With r2SCAN+rVV10, we obtain for La4InSbS9 in P41212 a calculated band-gap energy of 2.59 eV. When it is measured, the optical gap is 2.07 eV. Calculations on tetragonal Cs$_{5}$P$_{5}$Se$_{12}$ in P$\bar{4}$ with r2SCAN0 yield a calculated band-gap energy of 3.20 eV. When it is measured, the optical gap is 2.17 eV (approximate, absorption edge). Calculations on tetragonal Ca$_{12}$Al$_{14}$O$_{33}$ in I$\bar{4}$ with r2SCANh yield a calculated band-gap energy of 2.98 eV. In the lab, Ca12Al14O33 (I-43d) shows a band gap of 7.0 eV (stoichiometric insulating C12A7, approximate). With an optimally tuned hybrid with spin-orbit coupling, we obtain for BaSn2S5 in Pccn (on the r2SCAN+rVV10 structure) a calculated band-gap energy of 2.86 eV. Experiment gives BaSn2S5 (orthorhombic) a band gap of 2.35 eV (single crystal, approximate value). Calculations on tetragonal Sr$_{2}$ZnSn$_{2}$OS$_{6}$ in P$\bar{4}$2$_{1}$m with HSE06 hybrid DFT yield a calculated band-gap energy of 3.18 eV. In the lab, it shows a band gap of 3.52 eV. Calculations on smithsonite (ZnCO$_{3}$) in R$\bar{3}$c with HSE06 hybrid DFT yield a calculated band-gap energy of 5.78 eV. Calculations on alpha-ZrW$_{2}$O$_{8}$ with r2SCAN meta-GGA yield a calculated band-gap energy of 4.14 eV. In experiments on ZrW2O8 (P213), the band gap is 4.0 eV. With DD-RSH-CAM with spin-orbit coupling, we obtain for NaSc(SeO3)2 in Pnma (on the r2SCAN structure) a calculated band-gap energy of 7.14 eV. Measurements on NaSc(SeO3)2 (Pnma) find an optical gap of 5.5 eV (298 K, UV-vis diffuse reflectance). With G0W0@r2SCAN, plus r2SCAN's shift by spin-orbit coupling, we obtain for orthorhombic Cs$_{2}$ZnGe$_{3}$Te$_{8}$ in P2$_{1}$2$_{1}$2$_{1}$ (on the r2SCAN+rVV10 structure) a calculated band-gap energy of 1.33 eV. In experiments on it, the band gap is 1.07 eV (orthorhombic). Calculations on orthorhombic La$_{2}$ZrS$_{5}$ in Pnma (on the r2SCAN structure) with PBEsol with ACBN0's U's yield a calculated band-gap energy of 1.83 eV. Calculations on ilmenite NaBiO3 in R-3 (on the r2SCAN structure) with PBEsol with ACBN0's U's yield a calculated band-gap energy of 2.87 eV. Measurements on NaBiO3 (R-3) find a band gap of 2.62 eV. With vdW-DF3-opt2, we obtain for hexagonal InGaO3 in P63/mmc a calculated band-gap energy of 1.44 eV. Experimentally, InGaO3 (β-Ga2O3 type, C2/m) has a band gap of 3.3 eV (approximate). Calculations on P-phase NaNbO$_{3}$ with DFT-LDA yield a calculated band-gap energy of 2.39 eV. Measurements on it find a band gap of 3.45 eV (orthorhombic perovskite). Calculations on ThOS in P4/nmm (on the r2SCAN structure) with CAM-B3LYP yield a calculated band-gap energy of 4.96 eV. Experimentally, it has an optical gap of 2.22 eV (at an unstated temperature, by optical absorption, on a single crystal). With B3LYP, we obtain for Ba4B11O20F in Cmc21 a calculated band-gap energy of 6.79 eV. With HSEsol, we obtain for orthorhombic NaB$_{15}$ in Imma a calculated band-gap energy of 0.44 eV.